Calculated properties

Task: estimate the PET-OMat-S (machine-learned potential) result for tetragonal Al4Co5Ta in No. 123.
Answer: heat of formation -0.5 eV/atom

Q: What does r²SCAN give for K3Ag3SbAs in R3m (at 4.5 GPa)?
A: The 50th-percentile optical transition energy is 3.046 eV.

Q: What does MS-B86bl give for tetragonal Ge3C2 in No. 119 (P = 4 GPa)?
A: The N(E) within ~0.2 eV of E_F is 0.303 states/eV per atom.

Q: What does SevenNet-l3i5 (machine-learned potential) give for In3Ga2As2Sb3 in R3m?
A: The lowest optical phonon frequency at Γ (imaginary shown as negative) is 24.39 cm-1.

Task: estimate the HSE06 result for triclinic Ga2HgSSe3 in No. 1.
Answer: cell volume per atom 26 Å^3/atom

Task: estimate the optB86b-vdW result for TiNi2Ga in P4/mmm (+0.8% biaxial strain in the (001) plane).
Answer: N(E) within ~0.2 eV of E_F 0.830 states/eV per atom and Fermi velocity averaged over the Fermi surface 2.499 10⁵ m/s

Q: What does PET-OMAD-S (machine-learned potential) give for trigonal ordered Ba0.5Ca0.5HgAs in No. 164?
A: The cell volume per atom is 26 Å^3/atom.

Task: estimate the PBEsol result for K2Li4UO6 in P-3m1 (remark: doubtful).
Answer: reciprocal of the direction-averaged inverse hole effective mass 2.199 m0

Task: estimate the PBEsol result for BiAlO3 in R3m.
Answer: cell volume per atom 11 Å^3/atom

Q: What does GW (G0W0 from r2SCAN) give for cubic TiZrLaKO6 in No. 216?
A: The theoretical direct band gap is 3.868 eV.

Task: estimate the r²SCAN result for tetragonal Pt6IrFe in No. 139 ((001) in-plane biaxial strain of +2%, no out-of-plane cell relaxation).
Answer: N(E) within ~0.2 eV of E_F 0.773 states/eV per atom, spin polarization near E_F 10.26 %, largest local magnetic moment (spin contribution) 3.545 μB, strain energy per atom 21.15 meV atom⁻¹ and mean biaxial stress (tension positive) 10.71 GPa

Task: estimate the PBEsol result for In2Si2O7 in Fd-3m (+5.4% shear strain between [001] and [110]) (remark: doubtful).
Answer: reciprocal of the direction-averaged inverse hole effective mass 1.657 m0

Task: estimate the PBEsol result for Y6Ru4ZnCd in P4/mmm (-2.25% uniaxial strain along [001], other dimensions held).
Answer: N(E) within ~0.4 eV of E_F 0.615 states/eV per atom and longitudinal stress in uniaxial tension (+) or compression (−) -2.701 GPa

Q: What does r2SCAN+rVV10 give for monoclinic PtSnTiTe6 in No. 8 ((010) in-plane biaxial strain of -3.6%, no out-of-plane cell relaxation)?
A: The N(E) within ~0.2 eV of E_F is 0.183 states/eV per atom, the strain energy per atom is 18.55 meV atom⁻¹ and the mean biaxial stress (tension positive) is -3.049 GPa.

Q: What does MACE-MPA-0 (machine-learned potential) give for monoclinic HfY5N6 in No. 12?
A: The G_H is 126.6 GPa, the E_VRH is 304.9 GPa, the Poisson's ratio ν_H in the Hill approximation is 0.204, the longitudinal acoustic velocity (polycrystalline average) is 7.016 km s⁻¹, the polycrystalline transverse sound velocity is 4.277 km s⁻¹ and the Debye temperature (elastic) is 581.7 K.

Task: estimate the rev-vdW-DF2 result for monoclinic PtHf2Se3Te3 in No. 8.
Answer: cell volume per atom 26 Å^3/atom

Task: estimate the vdW-DF2 result for rhombohedral GaCdSbSe in No. 160.
Answer: heat of formation -0.4 eV/atom

Task: estimate the r²SCAN result for D022 niobium trialuminide (remark: without LO-TO splitting).
Answer: highest Γ-point phonon frequency 367 cm-1

Task: estimate the MACE-MPA-0 (machine-learned potential) result for trigonal AgCu3Pt4Sb8 in No. 164.
Answer: elastic modulus C44 21.90 GPa, Poisson's ratio ν_H in the Hill approximation 0.360, longitudinal acoustic velocity (polycrystalline average) 3.478 km s⁻¹, polycrystalline transverse sound velocity 1.628 km s⁻¹ and Debye temperature (elastic) 196.4 K

Task: estimate the PET-OMAD-S (machine-learned potential) result for monoclinic ordered MgS0.4Se0.2Te0.4 in No. 8.
Answer: bulk modulus B_0 44 GPa

Task: estimate the r²SCAN result for tetragonal ordered MgGe0.5Si0.5N2 in No. 82.
Answer: cell volume per atom 11 Å^3/atom

Q: What does HSE06 give for rhombohedral Li2SiSeO6 in No. 146?
A: The theoretical bandgap is 5.6 eV.

Task: estimate the N12 result for Fe3CoPd4 in P4/mmm.
Answer: magnetic moment per atom 1.4 Bohr magnetons per atom

Experiment gives LaCl3 (P63/m) a formation enthalpy of -1071 kJ/mol (298 K, evaluated from experimental literature data).
Task: estimate the r²SCAN result for hexagonal lanthanum(III) chloride in No. 194.
Answer: heat of formation -2.6 eV/atom